Computed values

Rb2PdF3I (Amm2, #38) by r2SCAN → formation energy per atom -2.1 eV per atom
Nb4Ru2NiAl9 (P4mm) by optB86b-vdW (remark: doubtful: it includes the strain energy of another functional's geometry) → formation energy per atom -0.3 eV per atom
La4IrO7 (C2/m, #12) by vdW-DF-C09 (remark: doubtful: it includes the strain energy of another functional's geometry) → formation energy per atom -3.2 eV per atom
AgCu2Ga5 (Cm, #8) by PET-OMat-S (machine-learned potential) → formation energy per atom 0.0 eV per atom
GeSn2Se2Te (Fmm2, #42) by r2SCAN (remark: doubtful: it includes the strain energy of another functional's geometry) → formation energy per atom -0.3 eV per atom
rutile-type ZrO2 by TPSS (remark: doubtful: it includes the strain energy of another functional's geometry) → formation energy per atom -3.4 eV per atom; vs experimental value: ZrO2 (monoclinic, P21/c): formation enthalpy = -261.5 kcal/mol, or -3.78 eV/atom (298 K)
NaBaTiBiO6 (F-43m) by rMS-RPBEl → formation energy per atom -1.9 eV per atom
Nb2WO8 (Cm, #8) by WC (remark: doubtful: it includes the strain energy of another functional's geometry) → formation energy per atom -2.5 eV per atom
CrCdO2 (R-3m, #166) by r2SCAN → formation energy per atom -1.7 eV per atom
AgGaSO (P1, #1), P1 order with 60% unlike pairs by PBEsol (remark: doubtful: a label or description may not fit the structure that was computed) → formation energy per atom -0.8 eV per atom
IrGa (R-3m, #166) by optB88-vdW → formation energy per atom -0.2 eV per atom; vs experimental value: IrGa (Pm-3m): formation enthalpy = -86.6 kJ/mol, or -0.4488 eV/atom (298 K, direct synthesis calorimetry)
Fe2PtAlC (P4/mmm, #123) by PET-OMat-S (machine-learned potential) → formation energy per atom -0.1 eV per atom
Zn2Pb3S3Se2 (R-3m, #166) by r2SCAN → formation energy per atom -0.6 eV per atom
CsO4Cl (P42/nmc) by r2SCAN+D4 (remark: doubtful: it includes the strain energy of another functional's geometry) → formation energy per atom -0.8 eV per atom; vs experimental value: CsO4Cl (Pnma): formation enthalpy = -443.1 kJ/mol (298 K)
SrIr4P3 (P4/mmm) by MS-PBEl → formation energy per atom -0.6 eV per atom
C16H8F2N2Te2 (P21/c, #14) by SevenNet-l3i5 (machine-learned potential) (remark: doubtful: it includes the strain energy of another functional's geometry) → formation energy per atom -0.1 eV per atom
SnPd2SbBi2 (Cm, #8) by AM05 (remark: doubtful: it includes the strain energy of another functional's geometry) → formation energy per atom -0.3 eV per atom
Fe5Al4Si (P4/mmm, #123) by HSE06 (remark: doubtful: it includes the strain energy of another functional's geometry) → formation energy per atom 0.1 eV per atom
TaW2S2Se4 (P3m1) by HSE06 (remark: doubtful: it includes the strain energy of another functional's geometry) → formation energy per atom -0.6 eV per atom
WVSTe3 (P3m1, #156) by r2SCAN+rVV10 → formation energy per atom -0.4 eV per atom
CdGeP2 chalcopyrite by PBEsol → formation energy per atom -0.1 eV per atom; vs experimental value: formation enthalpy = -0.252 eV/atom
RbLiHgTe2 (I-4m2, #119) by HSE06 → formation energy per atom -0.9 eV per atom
Li2N2C2SO (Pm, #6) by SevenNet-l3i5+D3(BJ) (machine-learned potential) → formation energy per atom -0.7 eV per atom
Y2InAlN4 (C2/m, #12) by revTPSS (remark: doubtful: it includes the strain energy of another functional's geometry) → formation energy per atom -1.0 eV per atom
Ti3ZnN2 (P63/mmc, #194) by OFR2 (remark: doubtful: it includes the strain energy of another functional's geometry) → formation energy per atom -1.4 eV per atom
TaWIrNi5 (Amm2, #38) by r2SCAN → formation energy per atom -0.2 eV per atom
Ta3Nb2CN4 (P3m1, #156) by rVV10 → formation energy per atom -1.0 eV per atom
In2Al4AsPSb4 (Cm, #8) by r2SCAN → formation energy per atom -0.3 eV per atom
In2B2N3P (R3m) by MS-B86bl (remark: doubtful: it includes the strain energy of another functional's geometry) → formation energy per atom 0.2 eV per atom
Hf3Pt2NiSi3 (Imm2, #44) by PBEsol → formation energy per atom -1.0 eV per atom
V2MoAl (P42/mmc, #131) by LDA (remark: doubtful: it includes the strain energy of another functional's geometry) → formation energy per atom -0.2 eV per atom
HgGe2O5 (P-1, #2) by MACE-MPA-0+D3(BJ) (machine-learned potential) → formation energy per atom -1.5 eV per atom